DFT results

Calculations on double perovskite MoNiBa2O6 with HSE yield a net magnetic moment of 0.2 μB/atom.
With GGA-PBEsol, we obtain for InRhTa4 (I422, tetragonal) a formation energy of 0.1 eV/atom.
With N12, we obtain for C7H5NO5 (P-1, triclinic) ((001) biaxial strain, ε = +1.5%) a mean electron effective mass of 4.06 m_e.
With r²SCAN, we obtain for W2NbGe2Si4 (Fmm2, orthorhombic) a volume of 14 Å³/atom.
Calculations on C18H12F4 (P-1, triclinic) (under uniaxial strain of +2% in the [010] direction) with non-SCC DFTB+LJ (tight binding) yield a calculated smallest direct gap of 2.156 eV.
With SevenNet-0 (machine-learned potential), we obtain for Sn6PdCo (R-3, rhombohedral) a lowest optical phonon at the zone centre (negative if imaginary) of 34.18 cm⁻¹.
Calculations on BAlN2 (Pca21) (-1.5% biaxial strain in the (001) plane) with LDA yield a calculated band gap of 4.6 eV.
Calculations on Ta2NiSe6 (C2/m, monoclinic) (at 2 gigapascals) with PBEsol+DMFT yield a calculated band gap of 0.0 eV.
With r²SCAN, we obtain for Pt7Cu (Fm-3m) (+1% uniaxial strain along [111]) a density of states within about 0.2 eV of the Fermi level of 1.184 states/eV per atom, an energy relative to the unstrained cell of 1.123 meV/atom and a uniaxial stress, positive in tension of 2.478 GPa.
With MEAM (force field), we obtain for Ni5Co (Cmmm, orthorhombic) a lowest optical phonon at the zone centre (negative if imaginary) of 191.4 cm⁻¹.
Calculations on Ta2Nb3Hg (Cmmm) with optB88-vdW yield a calculated band gap of 0.0 eV.
Calculations on TiZr4ScGe4 (P4/m, tetragonal) (in the unit cell of ScZr4TiSi4) with PET-OMat-S (machine-learned potential) yield a bulk modulus of 137 GPa.
With MS1, we obtain for Pd4Si (P4/nmm) (+1.2% shear strain between [100] and [001]) a density of states within about 0.2 eV of the Fermi level of 0.390 states/eV per atom.
Calculations on MAX-phase GaV2C ((10-10) biaxial strain, ε = +2.4%) with LDA yield a density of states within about 0.2 eV of the Fermi level of 0.612 states/eV per atom.
Calculations on Ir2ZrTiY (I-4m2, tetragonal) with GGA-PBEsol yield a formation energy of -0.7 eV/atom.
With r²SCAN, we obtain for Cr4MgGa (P4/nmm) (remark: not the ground state; doubtful: the cells may be in different spin or electronic states, so their differences needn't come from the stated change) a bulk modulus of 106 GPa.
With GGA-PBEsol, we obtain for Sr2Cu3O5 (Immm) (-0.75% biaxial strain in the (001) plane) a density of states within about 0.2 eV of the Fermi level of 0.491 states/eV per atom and a mean in-plane stress, positive in tension of -1.540 GPa.
With PET-MAD-S 1.6 (machine-learned potential), we obtain for Cd6Se5Te (P-3m1, trigonal) a formation energy of -0.6 eV/atom.
Calculations on PtZrS4 (P2/m, monoclinic) (under biaxial strain of +2% in the (100) plane, other dimensions fixed) with LDA yield a calculated band gap of 0.6 eV.
Calculations on Ag3Pb2BaO6 (C2/m, monoclinic) with LDA yield a density of states within about 0.4 eV of the Fermi level of 0.352 states/eV per atom.
Calculations on Ni2In-type SrF2 (P63/mmc, hexagonal) with HSE yield a calculated band gap of 8.1 eV.
With r2SCAN+D3(BJ), we obtain for C2N2O (Cmce) a volume of 17 Å³/atom.
With r²SCAN, we obtain for Al8P5Bi3 (Amm2, orthorhombic) a mean electron effective mass of 0.30 m_e.
With GW (G0W0 from PBE), we obtain for ZrHf3O8 (P-4m2, tetragonal) ((110) biaxial strain, ε = -2%) a calculated smallest direct gap of 5.934 eV.
Calculations on In4RhLa2Ge2 (I4/mmm, tetragonal) with GGA-PBEsol (remark: without LO-TO splitting) yield a highest zone-center phonon frequency of 209 cm-1.
With r²SCAN, we obtain for CrN2 (P-6m2, hexagonal) an elastic constant C33 of 1231 GPa, an elastic constant C44 of 251.0 GPa, a Poisson's ratio (Hill average) of 0.216, a longitudinal speed of sound in a polycrystal of 10.99 km/s, a transverse speed of sound in a polycrystal of 6.619 km/s and an elastic Debye temperature of 1096 K.
With EAM (force field), we obtain for Al3Ti2 (I4/mmm, tetragonal) (remark: doubtful: it relaxed to a cell whose proportions differ from the given one's by over 8%) a lowest optical phonon at the zone centre (negative if imaginary) of 75.40 cm⁻¹.
Calculations on Rb2MoBr5I (I4mm) with GGA-PBEsol yield a density of states within about 0.2 eV of the Fermi level of 0.580 states/eV per atom, a spin polarisation near the Fermi level of 100 % and a largest spin moment on one atom of 1.600 μB.
In experiments on FeB (Cmcm), a = 2.951, b = 7.564, c = 2.953 Å (powder, X-ray diffraction, on the paper's own axes). Calculations on FeB (Cmcm, orthorhombic) (under uniaxial strain of +1% in the [010] direction) with GGA-PBEsol (remark: doubtful) yield a lattice constant a of 2.833 Å.
With MACE-MPA-0 (machine-learned potential), we obtain for Cd3Sn2Se4Te (Imm2, orthorhombic) a volume of 35 Å³/atom.
Calculations on In2CuSbSe2 (I-4m2, tetragonal) (in the unit cell of CuIn2AsSe2) with PBEsol0 yield a calculated smallest direct gap of 1.032 eV.
With r²SCAN, we obtain for VMn3Ag3S8 (R-3m, rhombohedral) an elastic constant C44 of 0.47 GPa and a largest spin moment on one atom of 3.873 μB.